Computed values

Task: estimate the WC result for Zr3NbC4 (space group R-3m) (-1% biaxial strain in the (0001) plane).
Answer: D(E) averaged from about 0.2 eV below to about 0.2 eV above EF 0.272 states/eV per atom

Q: What does SevenNet-0 (machine-learned potential) give for Sr2ZrTiO6 (space group Pmm2, no. 25)?
A: The volume per atom is 14 Å³ per atom.

Task: estimate the PBE result for ZnSnPAs (space group Pmm2, no. 25).
Answer: Hill-averaged shear modulus GH 34.21 GPa, VRH Young's modulus 85.99 GPa, Poisson's ratio (Voigt–Reuss–Hill average) 0.257, polycrystalline longitudinal elastic wave velocity vl 4.633 km s⁻¹, transverse wave speed cT in a polycrystalline solid 2.650 km s⁻¹ and elastic Debye temperature θD 300.9 K

Task: estimate the PBE result for ScNbN2O (space group Cmmm, no. 65) (+1% uniaxial deformation along [010]).
Answer: d_max from Sc to its first coordination shell 1.878 Å and mean transverse normal strain -0.364 %

Q: What does SevenNet-l3i5 (machine-learned potential) give for MnCoNi2 (space group Pmmm, no. 47) (-3% [100] uniaxial strain, lateral dimensions fixed)?
A: The ΔE vs. the undeformed cell is 10.85 meV/atom and the stress along the uniaxial loading direction (positive for tension) is -10.95 GPa.

Task: estimate the PBE+D3(BJ) result for HfZrV2S8 (space group P2/m, no. 10) (under +6.75% shear between [010] and [100]).
Answer: average nearest-neighbour interatomic distance 2.400 Å, distance from vanadium to the closest atom in its first coordination shell 2.371 Å and d_max from V to its first coordination shell 2.410 Å

Task: estimate the PBE+D3(BJ) result for As2P5I3 (space group Cm).
Answer: average distance from the I site to its 2 nearest neighbors 2.985 Å

Task: estimate the PBEsol result for Zn3PSb (space group Pmm2, no. 25).
Answer: lattice parameter a 3.948 Å, lattice parameter b 4.173 Å, lattice parameter c 6.242 Å, volumetric mass density 5.633 g/cc and average nearest-neighbour interatomic distance 2.490 Å

Task: estimate the LAK result for Li8PbO6 (space group R-3, no. 148) (remark: doubtful).
Answer: harmonic mean of the directional hole effective masses 1.650 m_0

Task: estimate the PBE result for Li2Fe3TeO8 (space group P63mc, no. 186) (+2.25% (0001) biaxial strain).
Answer: lattice parameter a 6.089 Å, lattice parameter c 9.736 Å, volumetric mass density 4.642 g/cc, average nearest-neighbour interatomic distance 1.976 Å, distance from iron to the closest atom in its first coordination shell 1.983 Å and d_max from Fe to its first coordination shell 2.154 Å

Q: What does WC give for Hf2Zn (space group I4/mmm, no. 139)?
A: The volume per atom is 19 Å³ per atom.

Task: estimate the r2SCAN result for Pb3ZrTi2O9 (space group P4mm, no. 99) (remark: doubtful: it includes the strain energy of another functional's geometry).
Answer: formation energy per atom -2.6 eV/atom

As measured, NaSnN (P63mc) has a volume of 17.44 Å³/atom (220 K, diffraction).
Task: estimate the PBEsol result for NaSnN (space group P63mc, no. 186).
Answer: volume per atom 17 Å³ per atom

Measurements on SiC (P63mc) find a volume of 10.36 Å³/atom (6-layer polytype, diffraction).
Task: estimate the PBEsol result for 6H-SiC (initial symmetry P63mc, configuration 2).
Answer: volume per atom 10 Å³ per atom

Experiment gives WSSe (alloy, P63/mmc) an optical gap of 1.77 eV (1 layer, micro-photoluminescence peak).
Q: What does PW91 give for WSSe (space group P-6m2, no. 187)?
A: The theoretical Eg^dir is 0.963 eV.

Task: estimate the rev-vdW-DF2 result for Cd2AsPTe6 (space group Cm, no. 8) (remark: doubtful: the gap is so narrow that the bands may be crossed or inverted).
Answer: theoretical Eg^dir 0.244 eV